ordered Si<sub>2.5</sub>Ge<sub>1.5</sub>C (R3m) was studied in HSE (remark: doubtful: it includes the strain energy of another functional's geometry), where its E<sub>form</sub> equals 0.38 eV per atom.
Within GGA-PBEsol, HfGeSi2O8 (Pm) is found to have an electron effective mass of 0.58 m_e.
C<sub>8</sub>H<sub>10</sub>N<sub>2</sub> (P2<sub>1</sub>/c) (P = 4 GPa) was studied in HSE06+D3(BJ), where its average volume per atom equals 7.3 Å^3/atom. Experiment gives C8H10N2 (P21/c) at ambient pressure a volume of 9.35 Å³/atom (295 K, diffraction).
C<sub>6</sub>H<sub>8</sub>N<sub>10</sub>O<sub>10</sub> (P-1) was studied in r²SCAN+D4, where its calculated min. direct gap equals 2.730 eV.
Within HSE06+D3, InGaTe2 (P3m1) is found to have an elastic stiffness constant C<sub>33</sub> of 15.39 GPa, an elastic stiffness constant C<sub>44</sub> of 5.34 GPa and a Poisson's ratio ν<sub>H</sub> in the Hill approximation of -0.401.
Within GGA-PBEsol, La2CuIrAs2O2 (P-4m2) (-1.5% biaxial strain in the (001) plane) is found to have a density of states within about 0.2 eV of the Fermi energy of 0.441 states/eV per atom, an E(ε) − E(0) of 3.643 meV/atom and a half-trace of the in-plane stress tensor (compression negative) of -2.110 GPa.
Within SevenNet-0 (machine-learned potential), PdGd<sub>4</sub>O<sub>7</sub> (C2/m) is found to have an average volume per atom of 14.1 Å^3/atom.
Within LAK, ordered Zr<sub>0.5</sub>Hf<sub>0.5</sub>O<sub>2</sub> (R-3m) is found to have a calculated bandgap energy of 4.01 eV.
Within OFR2, W3GaC2 (P63/mmc) (at 8 GPa) is found to have a calculated bandgap energy of 0.00 eV.
MoNb<sub>11</sub> (Immm) was studied in r²SCAN, where its density of states within about 0.4 eV of the Fermi energy equals 1.286 states/eV per atom.
Within GGA-PBEsol, ordered MnP<sub>0.25</sub>As<sub>0.75</sub> (Pm) (uniaxial [001] strain of +1.2%) is found to have a longest P bond length in the first coordination shell of 2.481 angstrom and a mean strain normal to the load axis of -0.378 %.
Within PET-OMat-S+D3(BJ) (machine-learned potential), Sn<sub>2</sub>HfSSe<sub>5</sub> (P3m1) (uniaxial [1-100] strain of +0.75%) is found to have an E(ε) − E(0) of 0.436 meV/atom and a uniaxial normal stress (compression negative) of 0.738 GPa.
Within r²SCAN, NiTi<sub>3</sub>S<sub>6</sub> (R-3) ((0001)-plane biaxial strain: -0.8%) is found to have an average volume per atom of 16.7 Å^3/atom. Experimentally, unstrained NiTi3S6 (R-3) has a volume of 16.95 Å³/atom (diffraction).
MnNiO<sub>2</sub>F<sub>2</sub> (Cmmm) was studied in r²SCAN (remark: not the ground state), where its density of states within about 0.2 eV of the Fermi energy equals 0.548 states/eV per atom, its spin polarization near the Fermi level equals 98.92 % and its largest atomic spin magnetic moment equals 3.320 Bohr magnetons.
Pd5Cu3 (P4/mmm) was studied in DFT-LDA, where its density of states within about 0.2 eV of the Fermi energy equals 1.142 states/eV per atom.
Within GGA-PBEsol, Zr<sub>3</sub>Te (I-4) is found to have a unit-cell edge length a of 11.26 angstrom, a c-axis lattice parameter of 5.595 angstrom, a calculated density of 7.515 g cm⁻³ and an average nearest-neighbor distance of 2.874 angstrom.
Within HSE06+D3(BJ), NbHfS<sub>4</sub> (P2/m) is found to have a density of states within about 0.2 eV of the Fermi energy of 0.319 states/eV per atom.
Within r²SCAN-L, Pt<sub>5</sub>S<sub>2</sub>Se<sub>4</sub>Te<sub>4</sub> (P3m1) (remark: doubtful: it includes the strain energy of another functional's geometry) is found to have an E<sub>form</sub> of -0.34 eV per atom.
Within mBEEF, MnNa<sub>2</sub>SiSe<sub>4</sub> (P-4) is found to have a net magnetization of 0.00 μB per atom.
Within vdW-DF-C09, PtCaO<sub>3</sub> (P6<sub>3</sub>/mmc) is found to have a calculated min. direct gap of 1.823 eV.
Within MACE-MPA-0 (machine-learned potential), Al<sub>4</sub>CO<sub>4</sub> (Cmc2<sub>1</sub>) (under uniaxial strain of +1% in the [100] direction, other dimensions fixed) is found to have an E(ε) − E(0) of 1.067 meV/atom and a uniaxial normal stress (compression negative) of 2.695 GPa.
NiLiNO<sub>4</sub> (Pnma) was studied in PBE+U, where its unit-cell edge length a equals 9.292 angstrom, its b lattice parameter equals 3.703 angstrom and its c-axis lattice parameter equals 9.625 angstrom.
Within HSE06+D3, C<sub>10</sub>H<sub>14</sub>MgN<sub>4</sub>O<sub>8</sub> (P-1) (P = 3 GPa) is found to have a longest N bond length in the first coordination shell of 1.324 angstrom and a relative volume change of -11.11 %.
Within HSE, Hg<sub>2</sub>Ba<sub>4</sub>AsP<sub>3</sub> (P1) (44% unlike-species pairs, Cm ordering) is found to have a unit-cell edge length a of 17.18 angstrom, a b lattice parameter of 4.498 angstrom, a c-axis lattice parameter of 8.036 angstrom, a calculated density of 5.982 g cm⁻³ and an average nearest-neighbor distance of 2.886 angstrom.